Calculations on a neutral H vacancy (site 3 of 3) in Ba2H6CoO6 (space group P21/c) (30-atom cell) with DFT (r2SCAN) (remark: doubtful) yield a calculated largest gap near E_F of 0.772 eV.
Calculations on the C_N defect (site 2 of 4) in Ge2TiSiN4O2 (space group #1) (25% C) with hybrid DFT (HSE06) (remark: doubtful) yield a calculated largest gap near E_F of 2.373 eV.
Calculations on the In_Ti defect in cubic SrTiO3 (space group #221) (25% In) with PBE0 yield a calculated largest gap near E_F of 3.992 eV and a calculated energy gap between occupied and unoccupied states of 0.000 eV. As measured, undoped SrTiO3 (perovskite, Pm-3m) has a band gap of 3.25 eV (indirect).
Calculations on the V_P^0 defect (next to 2 Ga and 2 In) in In2Ga2AlP5 (space group #8) (30-atom cell) with PBE+D3 yield a calculated largest gap near E_F of 1.030 eV and a calculated energy gap between occupied and unoccupied states of 0.000 eV.
Calculations on Ge2Si5 (space group Imm2) with hybrid DFT (HSE06) yield a calculated largest gap near E_F of 1.036 eV and a calculated energy gap between occupied and unoccupied states of 1.036 eV.
Calculations on SiGeC2 (space group #115) with PBEsol+D3(BJ) yield a calculated largest gap near E_F of 1.336 eV and a calculated energy gap between occupied and unoccupied states of 1.336 eV.
With DFT (PBEsol), we obtain for a neutral Mg-on-Sn antisite in MgSn2Br6 (space group P-31m) (27-atom cell) a calculated largest gap near E_F of 1.829 eV and a calculated energy gap between occupied and unoccupied states of 1.829 eV.
With HSE06@PBE, we obtain for MgZn3O4 (space group #221) a calculated largest gap near E_F of 2.813 eV and a calculated energy gap between occupied and unoccupied states of 2.813 eV. In experiments on Mg0.25Zn0.75O (alloy, wurtzite, P63mc), the band gap is 3.8 eV (film, 300 K, optical absorption).
With hybrid DFT (HSE06), we obtain for the V_O^0 defect in delafossite LaCuO2 (space group #166) (under -1.5% of biaxial strain in the (0001) plane (on the ordered crystal's own axes), 28-atom cell) a calculated largest gap near E_F of 2.201 eV and a calculated energy gap between occupied and unoccupied states of 2.201 eV.
With PBE+D3(BJ), we obtain for Mg2SnSiN4 (space group I-4) a calculated largest gap near E_F of 2.224 eV and a calculated energy gap between occupied and unoccupied states of 2.224 eV.
With PBE0@PBE, we obtain for the V_Se^0 defect (next to 3 Mo) in WMoSe2Te2 (space group #156) (24-atom cell) a calculated largest gap near E_F of 1.104 eV and a calculated energy gap between occupied and unoccupied states of 1.104 eV.
Calculations on the Ba_K defect in B1 KCl (1 in 16) with DFT (PBEsol) yield a calculated largest gap near E_F of 4.873 eV and a calculated energy gap between occupied and unoccupied states of 0.000 eV. In the lab, undoped KCl (NaCl structure, Fm-3m) shows a band gap of 8.5 eV (approximate value).
With PBE0, we obtain for InAlO3 (space group #155) a calculated largest gap near E_F of 4.966 eV and a calculated energy gap between occupied and unoccupied states of 4.966 eV.
Calculations on the Pb_Bi defect in Hg3Bi2S2Cl8 (space group #12) (25% Pb) with rVV10 yield a calculated largest gap near E_F of 2.540 eV and a calculated energy gap between occupied and unoccupied states of 0.000 eV. Experimentally, undoped Hg3Bi2S2Cl8 (C2/m) has a band gap of 3.26 eV (optical measurement).
With vdW-DF-cx, we obtain for P substituting for S (site 5 of 7) in W4SeS7 (space group Cm) (7.14% P) a calculated largest gap near E_F of 0.528 eV and a calculated energy gap between occupied and unoccupied states of 0.000 eV.
Calculations on BaAg2S2 (space group #12) (under -3% of biaxial strain in the (10-10) plane) with r2SCAN+D3(BJ) yield a calculated largest gap near E_F of 1.369 eV and a calculated energy gap between occupied and unoccupied states of 1.369 eV.
Calculations on Zn8S7Se (space group #156) with DFT (r2SCAN) yield a calculated largest gap near E_F of 2.012 eV and a calculated energy gap between occupied and unoccupied states of 2.012 eV.
Calculations on Sn2PtS6 (space group P-3m1) with DFT (PBE) yield a calculated largest gap near E_F of 0.577 eV and a calculated energy gap between occupied and unoccupied states of 0.577 eV.
Calculations on Hf2N2S (space group #164) with hybrid DFT (HSE06) yield a calculated largest gap near E_F of 1.824 eV and a calculated energy gap between occupied and unoccupied states of 1.824 eV.
With HSE06@PBE, we obtain for the V_B^0 defect in wurtzite BN (48-atom cell) a calculated largest gap near E_F of 4.763 eV, a calculated energy gap between occupied and unoccupied states of 1.858 eV, a total spin magnetic moment of the cell of 3 μ_B and a maximum local spin moment of 0.233 μ_B. Experiment gives undoped BN (hexagonal, P63/mmc) a band gap of 6.4 eV (approximate).
Calculations on the Cl_O defect (site 3 of 3) in Ta2O5 (space group #59) (2.5% Cl) with DFT (PBE) yield a calculated largest gap near E_F of 2.260 eV and a calculated energy gap between occupied and unoccupied states of 0.000 eV. Experiment gives undoped Ta2O5 (phase not stated) a band gap of 4.0 eV (approximate).
With DFT (r2SCAN), we obtain for the Si_Sn^0 defect in SnSi3 (space group #63) (32-atom cell) a calculated largest gap near E_F of 0.495 eV and a calculated energy gap between occupied and unoccupied states of 0.495 eV.
With DFT (PBEsol), we obtain for Mg2AsCl (space group #156) (under -1.2% of biaxial strain in the (0001) plane (on the ordered crystal's own axes)) a calculated largest gap near E_F of 1.063 eV and a calculated energy gap between occupied and unoccupied states of 1.063 eV.
Calculations on the O_N defect (site 1 of 2) in beta-Si3N4 (6.25% O) with PBEsol+D3 yield a calculated largest gap near E_F of 3.411 eV and a calculated energy gap between occupied and unoccupied states of 0.000 eV. Measurements on undoped Si3N4 (amorphous) find a band gap of 5.0 eV (approximate value).
With HSEsol, we obtain for the Al_Sn defect (site 2 of 3) in Ge2Sn3SiN8 (space group #6) (1 in 6) a calculated largest gap near E_F of 1.744 eV, a calculated energy gap between occupied and unoccupied states of 0.000 eV and a maximum local spin moment of 0.205 μ_B.
With DFT (r2SCAN), we obtain for Bi substituting for Sn in Cu2ZnSnS4 (space group I-42m) (1 in 4) a calculated largest gap near E_F of 0.350 eV and a calculated energy gap between occupied and unoccupied states of 0.000 eV.
With WC, we obtain for the Pb_Sb defect (site 2 of 2) in a sheet of BiSb3O4Br4 (1 in 6) a calculated largest gap near E_F of 1.727 eV and a calculated energy gap between occupied and unoccupied states of 0.000 eV.
Calculations on the V_Ge^0 defect in SnGeO4 (space group #30) (24-atom cell) with hybrid DFT (HSE06) (remark: doubtful) yield a calculated largest gap near E_F of 1.911 eV.
Calculations on the P_S defect in In2SeS (space group #186) (1 in 8) with hybrid DFT (HSE06) yield a calculated largest gap near E_F of 0.783 eV, a calculated energy gap between occupied and unoccupied states of 0.000 eV, a total spin magnetic moment of the cell of 0.998 μ_B and a maximum local spin moment of 0.226 μ_B.
With hybrid DFT (HSE06), we obtain for the O_i^0 defect in InGa5Sc2N8 (space group #111) (32-atom cell) a calculated largest gap near E_F of 2.859 eV and a calculated energy gap between occupied and unoccupied states of 2.859 eV.
With DFT (PBE), we obtain for the S_Te^0 defect in Si2TeS3 (space group #5) (36-atom cell) a calculated largest gap near E_F of 2.266 eV and a calculated energy gap between occupied and unoccupied states of 2.266 eV.
With HSEsol, we obtain for the P_C defect (site 3 of 5) in SnSi4C5 (space group #156) (1 in 15) a calculated largest gap near E_F of 1.241 eV and a calculated energy gap between occupied and unoccupied states of 0.000 eV.